Computed values

Calculations on Ag2CuMg (space group Pmm2) with HSE03 yield a theoretical band gap Eg of 0.00 eV. When NaMnCl3 (R-3) is measured, the formation enthalpy is -214.5 kcal/mol, or -1.86 eV/atom (298 K, solution calorimetry). Calculations on NaMnCl3 (space group R-3) with HSE06 yield a heat of formation of -1.75 eV atom⁻¹. With PET-MAD-S 1.6 (machine-learned potential), we obtain for the scandium platinum zinc silicide Sc3PtZn3Si2 (space group P-62m, no. 189) a G_VRH of 59.83 GPa, a Young's modulus (Voigt–Reuss–Hill average) of 150.0 GPa, an elastic modulus C11 of 165.3 GPa, an elastic modulus C12 of 45.60 GPa, an elastic modulus C13 of 81.28 GPa and an elastic modulus C33 of 173.3 GPa. In experiments on AgAlS2 (I-42d), the density is 3.93 g/cm³ (chalcopyrite, 298 K) and a = 5.7 Å (chalcopyrite, 300 K). With HSE06, we obtain for chalcopyrite AgAlS2 a mass density of 3.860 g cm⁻³, an average nearest-neighbour interatomic distance of 2.340 Å, a length of lattice vector a of 5.742 Å, a c-axis length of 10.39 Å and an average distance d_avg from S to the 4 nearest atoms of 2.419 Å. With PBEsol, we obtain for In2Ga5P3As4 (space group R3m, no. 160) a θD^el of 325.8 K. Calculations on La2PdPtIn2Ga4 (space group C222, no. 21) with HSE06 yield a heat of formation of -0.80 eV atom⁻¹. With PBEsol, we obtain for PtGeSi (space group P4/nmm, no. 129) an intrinsic resistivity at 300 K of 20.5 μΩ-cm. With r²SCAN, we obtain for BaSrLa4Zn2O10 (space group I422) an average volume per atom of 15.1 Å³/atom. Calculations on LiZrPtIn (space group F-43m) with AM05 yield a heat of formation of -0.76 eV atom⁻¹. Calculations on Ge6SiO8 (space group F-43m) with PBEsol yield an average volume per atom of 15.8 Å³/atom. With PBEsol, we obtain for In3AlPAs3 (space group Pmm2) (at 4 GPa) (remark: without LO-TO splitting) a highest optical phonon frequency at Γ of 417 cm^-1. Calculations on GaSbSeTe2 (space group C2/m, no. 12) with r²SCAN+D3(BJ) yield a heat of formation of -0.28 eV atom⁻¹. Calculations on WSSe (space group P3m1, no. 156) with GFN1-xTB (tight binding) (remark: doubtful: it relaxed to a cell whose proportions differ from the given one's by over 8%) yield an average volume per atom of 17.9 Å³/atom. Calculations on ordered BeS0.5Te0.5 (space group I-42d, no. 122) (+2.4% isotropic strain within the (001) plane) with PBEsol (remark: without LO-TO splitting) yield a highest optical phonon frequency at Γ of 573 cm^-1. With r²SCANh, we obtain for ordered In0.25Ga0.5Al0.25Sb0.25As0.75 (space group Amm2, no. 38) a theoretical band gap Eg of 0.48 eV. When GeO2 (rutile-type, P42/mnm) is measured, the highest zone-centre phonon is 873 cm⁻¹ (300 K, micro-Raman spectroscopy). With r²SCAN+D3(BJ), we obtain for alpha-PbO2-type GeO2 (remark: without LO-TO splitting) a highest optical phonon frequency at Γ of 829 cm^-1. With r²SCAN+D3(BJ), we obtain for Ta2W3CN4 (space group P3m1, no. 156) a heat of formation of -0.72 eV atom⁻¹. Calculations on ordered Ge0.125Si0.875 (space group Pmm2, no. 25) with r²SCAN yield an average volume per atom of 20.4 Å³/atom. With HSEsol, we obtain for the scandium yttrium gallium oxide Sc6YGaO12 (space group R-3, no. 148) a theoretical band gap Eg of 6.09 eV. With HSE06, we obtain for MgGe4Se5 (space group C2/m, no. 12) a mass density of 5.344 g cm⁻³, an average nearest-neighbour interatomic distance of 2.732 Å, a length of lattice vector a of 13.15 Å, a unit cell dimension b of 3.968 Å, a c-axis length of 9.708 Å and a β (conventional cell) of 119.4 deg. Calculations on the lanthanum iron germanide LaFe2Ge2 (space group I4/mmm, no. 139) with PBEsol yield an electronic density of states near the Fermi level (within about 0.2 eV) of 0.841 states/eV per atom. With HSE06, we obtain for the nickel zirconium fluoride NiZrF6 (space group R-3, no. 148) (remark: doubtful) a hole effective mass mh* harmonically averaged over directions of 8.100 m₀. Measurements on Cu2ZnSnSe4 (kesterite, I-4) find a band gap of 1.0 eV (approximate value). With HISS, we obtain for stannite-type Cu2ZnSnSe4 a theoretical band gap Eg of 1.21 eV. Calculations on Sc5Ru (space group C2/m) with PBEsol yield a theoretical band gap Eg of 0.00 eV. Calculations on In2GaNSb2 (space group P3m1, no. 156) with PBEsol yield a ρ0λ within the basal plane of 46.84 10⁻¹⁶ Ω m², a ρ0 × λ (∥ c) of 93.80 10⁻¹⁶ Ω m², a VRH Poisson's ratio of 0.331, an empirically estimated Vickers hardness of 3.208 GPa, a longitudinal sound velocity vl (polycrystalline) of 3.739 km s⁻¹ and a transverse elastic wave velocity in the polycrystal of 1.879 km s⁻¹. With B3LYP, we obtain for GaAl2N2P (space group Cm, no. 8) (ε_biax = +2.4% in the (100) plane, all other strains zero) a theoretical smallest valence-to-conduction band gap at the same k-point of 1.930 eV. Calculations on the potassium rubidium mercury telluride KRbHgTe (space group F-43m, no. 216) with SCAN yield an average volume per atom of 37.4 Å³/atom. Calculations on gamma-P3N5 (space group Imm2, no. 44) with PET-OMat-S (machine-learned potential) yield an average lattice thermal conductivity at room temperature of 71.35 W/m·K and a directionally averaged lattice thermal conductivity at room temperature without isotope scattering of 71.49 W/m·K. Calculations on MoSi (space group P213) with rev-vdW-DF2 yield an average volume per atom of 14.5 Å³/atom. With r²SCAN+rVV10, we obtain for the Ni-Cu-Sn compound NiCu2Sn2 (space group P-6m2, no. 187) a heat of formation of -0.09 eV atom⁻¹. Calculations on ZrNb2Se4Te2 (space group P3m1, no. 156) with rVV10 yield an average volume per atom of 25.3 Å³/atom. Calculations on PbSnSSe (space group R3m) (+2.4% biaxial strain in the (0001) plane, other dimensions held) with PBEsol yield a softest optical mode frequency at q = 0 (negative if unstable) of -42.32 cm^-1.